Calculated properties

At the DFT (PBE) level, a neutral H interstitial in SiC7 (P-42m) (under +0.8% of biaxial strain in the (001) plane, 32-atom cell) shows a computed widest band gap in the vicinity of the Fermi level of 1.009 eV and a computed HOMO-LUMO gap of 0.234 eV. At the HSE06 hybrid DFT level, a substitutional Bi impurity at the Mg site (BiMg) in cubic perovskite KMgF<sub>3</sub> (Pm-3m, No. 221) (on 1 of 7 sublattice sites) shows a computed widest band gap in the vicinity of the Fermi level of 5.255 eV, a computed HOMO-LUMO gap of 0.869 eV, a net μ<sub>spin</sub> per cell of 1 μ_B and a largest single-site spin moment (m<sub>max</sub>) of 0.543 μ_B. At the DFT (PBE) level, Ba2TiSnO6 (Fm-3m) shows a computed widest band gap in the vicinity of the Fermi level of 2.673 eV and a computed HOMO-LUMO gap of 2.673 eV. At the HSE06@PBE level, a neutral Si-on-Ge antisite (SiGe) in GeSi<sub>2</sub>O<sub>6</sub> (C2, No. 5) (36 atoms per supercell) shows a computed widest band gap in the vicinity of the Fermi level of 6.643 eV and a computed HOMO-LUMO gap of 6.643 eV. At the PBEsol+D3 level, a neutral Hg monovacancy (VHg) (site 1 of 2) in MgCd<sub>2</sub>Hg<sub>3</sub>S<sub>6</sub> (Cm, No. 8) (36 atoms per supercell) shows a computed widest band gap in the vicinity of the Fermi level of 0.805 eV and a computed HOMO-LUMO gap of 0.000 eV. At the HSE06@PBE level, ordered GaTe<sub>0.5</sub>Se<sub>0.5</sub> (P-6m2, No. 187) shows a computed widest band gap in the vicinity of the Fermi level of 0.863 eV and a computed HOMO-LUMO gap of 0.863 eV. Experiment gives GaTe0.5Se0.5 (alloy, monoclinic, C2/m) a band gap of 1.8 eV (nanostructure, photoluminescence). At the PBEsol0 level, a substitutional P impurity at the C site (PC) (site 6 of 6) in GeSi<sub>5</sub>C<sub>6</sub> (P3m1, No. 156) (on 1 of 24 sublattice sites) shows a computed widest band gap in the vicinity of the Fermi level of 1.724 eV and a computed HOMO-LUMO gap of 0.000 eV. According to DFT (PBEsol), a neutral Ge-on-Si antisite (GeSi) (6-fold site) in ordered Ge<sub>1.5</sub>Si<sub>1.5</sub>N<sub>4</sub> (R-3m, No. 166) (28 atoms per supercell) has a computed widest band gap in the vicinity of the Fermi level of 1.692 eV and a computed HOMO-LUMO gap of 1.692 eV. At the PBE0 level, ReSTe (I-4m2, No. 119) shows a computed widest band gap in the vicinity of the Fermi level of 1.228 eV and a computed HOMO-LUMO gap of 1.228 eV. At the HSE06@PBE level, GaAl<sub>2</sub>N<sub>3</sub> (R3, No. 146) shows a computed widest band gap in the vicinity of the Fermi level of 4.490 eV and a computed HOMO-LUMO gap of 4.490 eV. When GaAl2N3 (alloy, P63mc) is measured, the band gap is 4.87 eV (film, optical transmittance and reflectance). At the HSEsol level, ordered MgS<sub>0.5</sub>Se<sub>0.5</sub> (P3m1, No. 156) shows a computed widest band gap in the vicinity of the Fermi level of 3.659 eV and a computed HOMO-LUMO gap of 3.659 eV. According to GFN1-xTB (tight binding), ordered Ge<sub>0.2</sub>Si<sub>0.8</sub> (C2/m, No. 12) has a computed widest band gap in the vicinity of the Fermi level of 0.494 eV and a computed HOMO-LUMO gap of 0.494 eV. In the lab, Ge0.2Si0.8 (alloy, amorphous) shows an optical gap of 1.62 eV (film, hydrogenated (a-Si1-xGex:H), glow discharge). At the HSE03 level, a substitutional Te impurity at the I site (TeI) in AuI (P4<sub>2</sub>/ncm, No. 138) (6.25% Te doping, +3% biaxial strain in the (001) plane) shows a computed widest band gap in the vicinity of the Fermi level of 1.419 eV, a computed HOMO-LUMO gap of 0.284 eV, a net μ<sub>spin</sub> per cell of 1 μ_B and a largest single-site spin moment (m<sub>max</sub>) of 0.431 μ_B. At the DFT (PBEsol) level, a neutral Cu-on-Ga antisite (CuGa) in 2H-CuGaO<sub>2</sub> (P6<sub>3</sub>/mmc, No. 194) (32 atoms per supercell) (remark: doubtful: the moment doesn't fit the electron count, so bands are partly filled on this k-mesh) shows a computed widest band gap in the vicinity of the Fermi level of 0.484 eV and a computed HOMO-LUMO gap of 0.000 eV. When undoped CuGaO2 (phase not stated) is measured, the optical gap is 3.6 eV (direct absorption edge, at F and L points). According to DFT (PBE), ordered Cd<sub>0.5</sub>Mg<sub>0.5</sub>S (P3m1, No. 156) has a computed widest band gap in the vicinity of the Fermi level of 1.920 eV and a computed HOMO-LUMO gap of 1.920 eV. At the PBE0@PBE level, a substitutional Sn impurity at the Sb site (SnSb) in schafarzikite-type ZnSb<sub>2</sub>O<sub>4</sub> (on 1 of 8 sublattice sites) (remark: doubtful) shows a computed widest band gap in the vicinity of the Fermi level of 1.645 eV and a net μ<sub>spin</sub> per cell of 1 μ_B.